formula	space group	system	method	remark	cell volume per atom [Å³ per atom]	observed
rhombohedral GeSSeSn	R-3m	-	PET-MAD-S 1.6 (machine-learned potential)	-	23.6	-
GaAl2BP4	Pmm2	-	WC	-	18.0	-
Ti3Al5	P4/mmm	-	HSE06 hybrid DFT	-	16.1	-
rhombohedral GdH<sub>6</sub>Rh	R-3m	-	r2SCAN meta-GGA	-	8.4	-
orthorhombic HgMgO<sub>2</sub>	Pmmn	-	DFT (PBEsol)	-	12.3	-
HfCuNiAl	P63mc	-	HSE12s	-	14.7	-
orthorhombic STe<sub>4</sub>Zn<sub>5</sub>	Imm2	-	DFT (PBEsol)	-	26.0	-
tetragonal P<sub>2</sub>Ru<sub>2</sub>Y	I4/mmm	-	HSE06 hybrid DFT	-	15.3	-
BaSrBiSbO6	Cm	-	r2SCAN+D3(BJ)-ATM	-	15.1	-
Mn2RuC6N6	P-31m	-	HSE06 hybrid DFT	not the ground state	14.5	-
rhombohedral Al<sub>3</sub>InN<sub>4</sub>	R3m	biaxially strained by +1.2% in the (0001) plane	r2SCAN meta-GGA	-	11.9	-
monoclinic Se<sub>2</sub>SnTe<sub>2</sub>Zr	C2/m	-	optB88-vdW	-	30.4	-
tetragonal AgGaHf<sub>4</sub>	I422	-	AM05	-	19.5	-
orthorhombic Hf<sub>3</sub>InMn<sub>2</sub>	Cmmm	-	r2SCAN meta-GGA	doubtful: a missing or small moment may come from starting with too little spin, or none	17.6	-
orthorhombic osmium diboride	Pmmn	biaxially strained by +1% in the (001) plane	r2SCAN meta-GGA	-	9.3	unstrained OsB2 (Pmmn): volume 9.18 Å³/atom (diffraction)
tetragonal BiO<sub>5</sub>Ta	P4/n	-	r2SCAN meta-GGA	-	13.8	-
GaAl3N4	Pmn21	-	PET-OMAD-S (machine-learned potential)	-	10.7	-
cubic AsNbRu	F-43m	-	OFR2	-	17.2	-
CdMg3O4	R-3m	-	DFT-LDA	-	10.1	-
Hf4SiP	I422	-	r2SCAN+D3(BJ)	-	17.8	-
hexagonal CSi<sub>3</sub>	P-6m2	biaxially strained by +1.5% in the (0001) plane	HSE06 hybrid DFT	-	15.1	-
orthorhombic CrRh<sub>2</sub>	Immm	-	r2SCAN meta-GGA	not the ground state; doubtful: a missing or small moment may come from starting with too little spin, or none	13.0	-
orthorhombic C<sub>3</sub>Si<sub>2</sub>Ti	Pmm2	-	MS-B86bl	-	11.4	-
orthorhombic AlAsO<sub>4</sub> (aluminum arsenate)	Cmcm	-	SevenNet-l3i5 (machine-learned potential)	-	10.9	AlAsO4 (P3121): volume 13.66 Å³/atom (diffraction)